Benchmark for KYC8O8 (P4/mcc)

Volume: measured: 12.43 Å³/atom (diffraction) | calculated: the RPA on the volume (on r2SCAN's orbitals) 12.12 Å³/atom; r2SCAN 12.35 Å³/atom